When Ti₂AgPdGa₂ (P6̄m2) (12 GPa) is calculated with DFT-PBEsol (remark: without LO-TO splitting), the highest zone-center phonon frequency is 315 cm⁻¹.
We ran EAM (force field) on Ti₆PtPd (Pm3̄) (remark: without LO-TO splitting) and found that its highest zone-center phonon frequency is 410 cm⁻¹.
When SrCaBr2 (R-3m) is calculated with BLYP (remark: doubtful: it relaxed to a cell whose proportions differ from the given one's by over 8%; without LO-TO splitting), the highest zone-center phonon frequency is 170 cm⁻¹.
We ran DFT-r2SCAN on Ag₂B (Pnnm) (remark: doubtful: it relaxed to a cell whose proportions differ from the given one's by over 8%; without LO-TO splitting) and found that its highest zone-center phonon frequency is 474 cm⁻¹.
When BiTeF (P63mc) (-1% biaxial strain in the (0001) plane) is calculated with PET-MAD-S 1.6 (machine-learned potential) (remark: without LO-TO splitting), the highest zone-center phonon frequency is 216 cm⁻¹.
We ran DFT-PBEsol on Mn₂CoGa (F4̄3m) (remark: doubtful; without LO-TO splitting) and found that its highest zone-center phonon frequency is 289 cm⁻¹.
We ran PET-OMAD-S (machine-learned potential) on Cs3AuSeS (R3c) (remark: without LO-TO splitting) and found that its highest zone-center phonon frequency is 329 cm⁻¹.
When tungsten digermanide (P6₂22) is calculated with CHGNet 0.3.0 (machine-learned potential) (remark: without LO-TO splitting), the highest zone-center phonon frequency is 218 cm⁻¹.
We ran SevenNet-l3i5 (machine-learned potential) on LiAuTe2 (P3m1) (remark: without LO-TO splitting) and found that its highest zone-center phonon frequency is 380 cm⁻¹.
We ran MACE-MPA-0 (machine-learned potential) on ordered Mg₀.₂Cd₀.₈O (I4̄) (uniaxial [001] strain of -1.5%) (remark: without LO-TO splitting) and found that its highest zone-center phonon frequency is 477 cm⁻¹.
When ordered InP₀.₄Sb₀.₆ (I4̄m2) is calculated with DFT-PBEsol (remark: without LO-TO splitting), the highest zone-center phonon frequency is 286 cm⁻¹.
When gadolinium vanadate (P4/nbm) (uniaxial [110] strain of -3%, laterally clamped) is calculated with DFT-PBEsol (remark: without LO-TO splitting), the highest zone-center phonon frequency is 812 cm⁻¹. As measured, unstrained GdVO4 (I41/a) has a highest zone-centre phonon of 830 cm⁻¹ (Raman).
When Cd₃Se₂Te (P3m1) ((0001) plane strained biaxially by +3%, remaining dimensions unchanged) is calculated with DFT-PBEsol (remark: without LO-TO splitting), the highest zone-center phonon frequency is 177 cm⁻¹.
We ran MACE-MPA-0 (machine-learned potential) on SrBi₂In₂O₇ (R32) (remark: without LO-TO splitting) and found that its highest zone-center phonon frequency is 666 cm⁻¹.
When BaZrSb2O8 (P-3m1) (on the lattice of BaZrP2O8) is calculated with DFT-HSE06 (remark: without LO-TO splitting), the highest zone-center phonon frequency is 1113 cm⁻¹.
We ran DFT-PBEsol on In₅GaN₆ (C222) (remark: without LO-TO splitting) and found that its highest zone-center phonon frequency is 602 cm⁻¹.
We ran vdW-DF-cx on LiYTe₂ (P4/mmm) (remark: without LO-TO splitting) and found that its highest zone-center phonon frequency is 246 cm⁻¹.
We ran DFT-PBEsol on MgHg2ZnSe4 (R3m) (remark: without LO-TO splitting) and found that its highest zone-center phonon frequency is 289 cm⁻¹.
We ran MACE-MPA-0 (machine-learned potential) on CaCu₄Sn (F4̄3m) (remark: without LO-TO splitting) and found that its highest zone-center phonon frequency is 232 cm⁻¹.
When TiMg (P4/nmm) is calculated with DFT-PBEsol (remark: without LO-TO splitting), the highest zone-center phonon frequency is 281 cm⁻¹.
We ran PET-MAD-S 1.6 (machine-learned potential) on AuAsO4 (I-4) (remark: without LO-TO splitting) and found that its highest zone-center phonon frequency is 814 cm⁻¹.
We ran rVV10 on ordered PtS₀.₇₅Se₁.₂₅ (P3m1) (+2% (0001) biaxial strain) (remark: without LO-TO splitting) and found that its highest zone-center phonon frequency is 282 cm⁻¹.
When CaAg₂Ge₂ (I4/mmm) (uniaxial [110] strain of -2%) is calculated with DFT-HSE06 (remark: without LO-TO splitting), the highest zone-center phonon frequency is 265 cm⁻¹.
When spinel cadmium indate is calculated with DFT-HSE06 (remark: without LO-TO splitting), the highest zone-center phonon frequency is 611 cm⁻¹.